Computed values

YLuB4C4 in P4/m
functional: r2SCAN+SOC
density of states within about 0.2 eV of the Fermi level: 0.165 states/eV per atom

Mg2TlCd in F-43m, no. 216
functional: PBE
formation energy: 0.05 eV/atom

HfFeH2 in Cmmm
functional: PBEsol
remark: doubtful
formation energy: -0.32 eV/atom

Hf5As5O2 in C2/m, no. 12
functional: AM05
density of states within about 0.4 eV of the Fermi level: 0.419 states/eV per atom

B2 FeCo
functional: PBEsol
volume: 11.0 Å³/atom
lab value: volume 11.66 Å³/atom (diffraction)

molybdenum disulphide, sheet
functional: revPBE
electron affinity: 4.25 eV

Cu6TaNbSe8 in P-42m, no. 111
functional: PBE+rVV10L
remark: doubtful: it includes the strain energy of another functional's geometry
formation energy: -0.47 eV/atom

indium monosulfide, sheet
functional: PBE0@PBE
calculated band gap: 3.47 eV

titanium disulfide in P-3m1, no. 164
functional: WC
density of states within about 0.2 eV of the Fermi level: 0.194 states/eV per atom
mean Fermi velocity: 3.487 10⁵ m/s

diamond (carbon), +3% biaxial (110) strain at constant perpendicular cell length
functional: PET-OMat-S+D3(BJ) (machine-learned potential)
lowest optical phonon at the zone centre (negative if imaginary): 1160 cm⁻¹

WMo in P4/mmm
functional: PBE
volume: 15.9 Å³/atom

TiNb in Pmm2, no. 25
functional: PBEsol
calculated band gap: 0.00 eV

ZrPtS4 in P2/m, no. 10, -4.5% biaxial strain parallel to (100)
functional: PBE+D3(BJ)
remark: doubtful: the gap is so narrow that the bands may be inverted
hole mass (harmonic mean over directions): 0.526 m_e

In2GeSiO7 in C2/m, no. 12, C2/m chemical order, 0% hetero-pairs
functional: r2SCAN
formation energy: -2.20 eV/atom

YSc4N5 in C2/m, +1% biaxial strain in the (001) plane
functional: PBEsol
energy relative to the unstrained cell: 3.006 meV/atom
mean in-plane stress, positive in tension: 4.304 GPa

In2GaAlO6 in Cm, no. 8
functional: SevenNet-l3i5 (machine-learned potential)
lowest optical phonon at the zone centre (negative if imaginary): 67.96 cm⁻¹

Ga6AsN5 in P31m, +2.4% biaxial strain in the (0001) plane
functional: HSE06@PBE
calculated smallest direct gap: 1.853 eV

Ga5Al3Se8 in P3m1, +1% biaxial strain in the (0001) plane
functional: PBE+D3(BJ)
hole mass (harmonic mean over directions): 0.277 m_e
energy relative to the unstrained cell: 1.462 meV/atom
mean in-plane stress, positive in tension: 1.083 GPa

Cd4Zn2S3Se3 in P3m1
functional: PET-OMat-S (machine-learned potential)
elastic constant C44: 16.29 GPa
Poisson's ratio (Hill average): 0.338
longitudinal speed of sound in a polycrystal: 3.942 km/s
transverse speed of sound in a polycrystal: 1.951 km/s
elastic Debye temperature: 220.3 K

tungsten triselenide in Pm-3m, no. 221
functional: r2SCAN
density of states within about 0.2 eV of the Fermi level: 0.702 states/eV per atom
energy relative to the P4/ncc structure: 379.0 meV/atom

tantalum nitride in P6_3/mmc, no. 194
functional: LAK
remark: doubtful
mean Fermi velocity: 5.158 10⁵ m/s

rutile-type tungsten dioxide
functional: PET-MAD-S 1.6 (machine-learned potential)
elastic constant C44: 155.8 GPa
Poisson's ratio (Hill average): 0.268

TaWC2 in P4/mmm, no. 123, +1.2% biaxial strain parallel to (001)
functional: PBE
remark: doubtful
energy relative to the unstrained cell: 7.761 meV/atom

Mn2Al2PbGe in P4mm, no. 99
functional: LDA
formation energy: 0.05 eV/atom